When AuCu3-type uranium trialuminide is calculated with revPBE, the a-axis lattice constant is 4.295 Å. Experiment gives UAl3 (Pm-3m) a = 4.287 Å (cubic).
We ran LDA on lithium trivanadate (P21/m, #11) and found that its volume is 10.6 A^3/atom. In the lab, LiV3O8 (P21/m) shows a volume of 11.48 Å³/atom (diffraction).
We ran MACE-MPA-0 (a learned potential that was trained on PBE), at its own relaxed structure and not DFT's on cubic lithium sulfide and found that its E_form is -1.34 eV per atom. Experiment gives it a formation enthalpy of -1.525 eV/atom (298 K).
We ran PBE0 on orthorhombic cesium sulfate and found that its a-axis lattice constant is 8.384 Å, its unit-cell parameter b is 6.289 Å and its c-axis length is 11.073 Å. In experiments on Cs2SO4 (Pnma), a = 8.239, b = 6.256, c = 10.937 Å (diffraction, on the paper's own axes).
We ran optB86b-vdW on L12 trinickel silicide and found that its volume is 10.6 A^3/atom.
We ran LAK on Mg2Cu (Fddd, #70) and found that its a-axis lattice constant is 5.251 Å, its unit-cell parameter b is 9.025 Å and its c-axis length is 18.321 Å. When it is measured, a = 5.29, c = 18.33 Å (on the paper's own axes).
When D022 tantalum trialuminide is calculated with revPBE+D3, the a-axis lattice constant is 3.796 Å and the c-axis length is 8.415 Å. Experiment gives it a = 3.84 Å (tI8).
When InSb2Se4Br (C2/m, #12) (on the r2SCAN+rVV10 structure) is calculated with B3LYP (remark: it relaxed far from the starting structure), the calculated direct band gap is 2.08 eV. In the lab, it shows a band gap of 1.35 eV (UV-vis diffuse reflectance).
When SrTa2O6 (Pnma) (on the r2SCAN structure) is calculated with LC-ωPBE, the calculated energy band gap is 10.36 eV. As measured, it has a band gap of 4.4 eV (orthorhombic).
We ran revTPSS on YAB (YAB) and found that its second-order elastic constant C33 is 257 GPa, its second-order elastic constant C44 is 70.1 GPa and its second-order elastic constant C66 is 92.8 GPa. Experiment gives YAl3(BO3)4 (R32) a C33 of 270.9 GPa (295 K, ultrasonic pulse-echo) and a C44 of 74.9 GPa (295 K, ultrasonic pulse-echo).
When hexagonal lanthanum oxide (P-3m1, #164) is calculated with optB88-vdW, the volume is 16.5 A^3/atom. Experimentally, La2O3 (Ia-3) has a volume of 18.62 Å³/atom (diffraction).
We ran vdW-DF-cx on LiSn2As2 (R-3m, #166) and found that its sound velocity, longitudinal is 3.52 km s⁻¹, its transverse sound velocity is 1.98 km s⁻¹ and its T_Debye is 227 K.
When wurtzite-stannite copper cadmium germanium sulfide (on the r2SCAN structure) is calculated with r2SCAN with spin-orbit coupling, the calculated direct band gap is 0.80 eV. In the lab, Cu2CdGeS4 (Pmn21) shows a band gap of 2.05 eV (orthorhombic).
We ran DD-RSH-CAM with spin-orbit coupling on CuNb3O8 (P21/c, #14) (on the r2SCAN structure) and found that its calculated direct band gap is 2.60 eV. Measurements on it find a smallest direct gap of 1.45 eV (powder, optical absorption edge).
When phenacite-type zinc germanate is calculated with revPBE+D3, the volume is 13.7 A^3/atom. Measurements on it find a volume of 13.41 Å³/atom (diffraction).
When rock-salt lead selenide (Fm-3m, #225) (on the r2SCAN+rVV10 structure) is calculated with B3LYP, the calculated energy band gap is 1.21 eV. In experiments on it, the band gap is 0.27 eV (approximate).